Calculated properties

monoclinic LuAlSi₂O₇ [C2/c, monoclinic], at the lattice parameters of LuScSi₂O₇ / DFT-HSE06 / computed E_gap: 5.57 eV
orthorhombic InGa₂PAs₂ [Imm2, orthorhombic], -3% equibiaxial strain in (001) / rSCAN / computed E_gap: 0.86 eV
monoclinic Ta₂WMoS₈ [Cm, monoclinic], +2.4% equibiaxial strain in (001) / optB88-vdW / computed E_gap: 0.00 eV
trigonal Rb₃Sb₂Cl₉ [P321, trigonal] / PBE0@PBE / computed E_gap: 3.63 eV
orthorhombic GeMoO₅ [Pmn2₁, orthorhombic] / DFT-r2SCAN / computed E_gap: 0.00 eV
monoclinic BaSrSb₄O₁₂ [P2/m, monoclinic] / PBE0@PBE / computed E_gap: 5.51 eV
LiZnPS4 [I-4] / HSE06@PBE / computed E_gap: 3.81 eV [lab value: optical gap 3.38 eV (at an unstated temperature)]
cubic MgLiSn [F-43m, cubic], +3% [111] uniaxial strain, lateral dimensions fixed / SCAN / computed E_gap: 0.00 eV
trigonal Cs₂LiFeF₆ [P-3m1, trigonal] / PBE+U / computed E_gap: 3.62 eV
trigonal CdZn₃SeTe₃ [P3m1, trigonal], P = 3 GPa / DFT-PBE / computed E_gap: 0.31 eV
Al3As2Sb [I-4m2], +1.5% uniaxial strain along [001], other dimensions held / HSE06@PBE / computed E_gap: 1.79 eV
monoclinic Zn₂As₂O₇ (zinc pyroarsenate) [C2/m, monoclinic], +1% equibiaxial strain in (100) / DFT-PBE / computed E_gap: 1.69 eV